| crystal | symmetry | system | method | remark | highest zone-center phonon [cm-1] | measured |
|---|---|---|---|---|---|---|
| InS2Se2Ta | Pm | +1% biaxial strain in the (100) plane | PBE+D3(BJ) | without LO-TO splitting | 326 | - |
| ZnTiO3 | R-3 | on the lattice of CdTiO3 | GGA-PBE | without LO-TO splitting | 626 | - |
| Ga2Li2Sr | I4/mmm | - | PET-OMat-S (machine-learned potential) | without LO-TO splitting | 330 | - |
| Fe3PdPt3 | R3 | - | EAM (force field) | without LO-TO splitting | 233 | - |
| F8Mg3Zn | Cmmm | - | SevenNet-l3i5 (machine-learned potential) | without LO-TO splitting | 492 | - |
| Al4P3Sb | Amm2 | - | GGA-PBE | without LO-TO splitting | 418 | - |
| Mg4S2SeTe | P3m1 | - | GGA-PBE | without LO-TO splitting | 352 | - |
| rock-salt indium(III) nitride | Fm-3m | - | rSCAN | without LO-TO splitting | 276 | InN (F-43m): highest zone-centre phonon 457 cm⁻¹ (film, Raman scattering) |
| As5Ga4In3Sb2 | R3m | - | PET-OMAD-S (machine-learned potential) | without LO-TO splitting | 249 | - |
| WMoSe4 | P-6m2 | - | r²SCAN+rVV10 | without LO-TO splitting | 354 | - |
| Cd2MgTe3 | Imm2 | - | GGA-PBEsol | without LO-TO splitting | 249 | - |
| WZ indium(III) phosphide | - | at 1.5 GPa | GGA-PBEsol | without LO-TO splitting | 338 | InP (F-43m): highest zone-centre phonon 304 cm⁻¹ (at room temperature, by Raman scattering, on a single crystal) |
| theta-TaN | P-6m2 | +0.5% biaxial strain in the (0001) plane | GGA-PBEsol | without LO-TO splitting | 549 | - |
| Se2TeZn3 | P-3m1 | - | PET-OMat-S (machine-learned potential) | without LO-TO splitting | 158 | - |
| Li2O6SbV | R-3 | - | PET-MAD-S 1.6 (machine-learned potential) | without LO-TO splitting | 833 | - |
| AgAuCuSn | P3m1 | - | PET-MAD-S 1.6 (machine-learned potential) | without LO-TO splitting | 191 | - |
| Ga2STe | P-6m2 | +1.5% biaxial strain in the (0001) plane | r²SCAN+rVV10 | without LO-TO splitting | 306 | - |
| GaN3ScY | P3m1 | - | SevenNet-0+D3(BJ) (machine-learned potential) | without LO-TO splitting | 613 | - |
| 2H-CuAlO2 | P63/mmc | - | optB88-vdW | without LO-TO splitting | 825 | CuAlO2 (delafossite, R-3m): highest zone-centre phonon 767 cm⁻¹ (powder, Raman spectroscopy) |
| K2Se | Fm-3m | on the lattice of K2S | LDA | without LO-TO splitting | 163 | - |
| chalcopyrite copper indium selenide | - | - | GGA-PBE | without LO-TO splitting | 197 | highest zone-centre phonon 212 cm⁻¹ (unpolarised far-infrared reflectivity) |
| rutile SnO2 | P42/mnm | - | GGA-PBE | without LO-TO splitting | 705 | highest zone-centre phonon 776 cm⁻¹ (rutile, single crystal, B2g, Raman) |
| GeSi | R-3m | +1% uniaxial strain along [11-20] | GGA-PBEsol | without LO-TO splitting | 466 | Si0.5Ge0.5 (diamond-type random alloy, Fd-3m): highest zone-centre phonon 490 cm⁻¹ (film, 300 K, Raman scattering) |
| AlInP2 | P-4m2 | - | MACE-MPA-0 (machine-learned potential) | without LO-TO splitting | 392 | - |